Calculated properties

We ran r2SCAN on monoclinic Ta3WMo(110) (#12) (8.6 Å film) and found that its N(E) within ~0.2 eV of EF is 0.814 states/eV per atom. When hexagonal Pd6Cu2Ge (#189) is calculated with WC (remark: doubtful: it includes the strain energy of another functional's geometry), the ΔEf is -0.19 eV atom⁻¹. When a neutral N vacancy (site 2 of 4) in ScAlN2 (P2/m) (48-atom cell) is calculated with r2SCAN, the average outward breathing displacement of the defect's nearest neighbours is 0.070 Å and the displacement d_max of the most displaced host atom is 0.113 Å. When hexagonal Sc2PdGa3(10-10) (#194) (4.6 Å film) is calculated with PBEsol, the electron work function is 3.58 eV. When cubic Pb2SiGeO6 (#225) is calculated with r2SCAN, the harmonic average of the effective mass of holes over crystal directions is 0.519 m_0, the GH is 125.1 GPa, the isotropic Young's modulus in the Voigt–Reuss–Hill (VRH) scheme is 312.9 GPa, the ΔE_mix vs. Pm-3m PbSiO3 and Pm-3m PbGeO3 is -7.562 meV per atom, the isotropic Poisson ratio (VRH) is 0.251 and the polycrystalline longitudinal elastic wave velocity vl is 6.319 km/s. We ran r2SCAN on a neutral V_{Ga} center (site 1 of 3) in hexagonal Ba2Ga3Si (#187) (24-atom cell) and found that its average outward breathing displacement of the defect's nearest neighbours is 0.142 Å and its displacement d_max of the most displaced host atom is 0.142 Å. We ran PET-OMat-S (machine-learned potential) on a neutral Co_{Mn} center in tetragonal Mn2IrCo3Ga2 (#115) (32-atom cell, from the pure elements) and found that its energy of formation is 0.81 eV. We ran optPBE-vdW on tetragonal In4AlP4As(100) (#119) (4.1 Å film) and found that its electron affinity χ is 3.76 eV. We ran TPSS on monoclinic K2TiBr4I2 (#12) (remark: doubtful: it includes the strain energy of another functional's geometry) and found that its ΔEf is -1.43 eV atom⁻¹. Experimentally, undoped Sr3V2O8 (rhombohedral, R-3m) has an optical gap of 3.85 eV (fundamental absorption boundary, optical absorption). We ran RS-DDH on a Rb_{Sr} center (6-fold site) in palmierite-type strontium orthovanadate (1 in 12) and found that its calculated largest energy gap near the Fermi level is 4.965 eV, its total spin magnetic moment of the cell is 1 μB and its highest spin magnetic moment among all atomic sites is 0.078 μB. We ran r2SCAN on Ge substituting for Ga in Cu2InGaSe4 (I-42m) (1 in 4) and found that its substitutional energy is 1.73 eV. We ran HSE06 on orthorhombic Mg5PbNb2Ir8 (#42) (close pair) (remark: doubtful: it includes the strain energy of another functional's geometry) and found that its pairwise interaction energy ΔE_int (positive = repulsive) is 1.034 eV. Experimentally, undoped ScVO4 (I41/amd) has an optical gap of 3.49 eV (77 K, lowest band of the luminescence excitation spectrum). We ran HSE06 on an In_{Sc} center in zircon scandium vanadate (1 in 8) and found that its calculated largest energy gap near the Fermi level is 4.307 eV and its calculated HOMO-LUMO energy gap ΔEHL is 4.307 eV. As measured, bulk SiTe (amorphous) has an optical gap of 1.24 eV (mobility edge to mobility edge transition, pump-probe reflectivity). We ran r2SCAN+D4 on a nanosheet of orthorhombic SiTe (silicon monotelluride) (#36) (3 layers) and found that its calculated Eg is 0.72 eV. We ran LDA on a neutral V_{Pd} center (site 1 of 4) in tetragonal ZrPd9Sb2 (#123) (24-atom cell) and found that its N(E) within ~0.4 eV of EF is 0.498 states/eV per atom. We ran HSE06 on tetragonal RbK2PtO4(100) (#119) (15.8 Å film) and found that its N(E) within ~0.2 eV of EF is 0.569 states/eV per atom.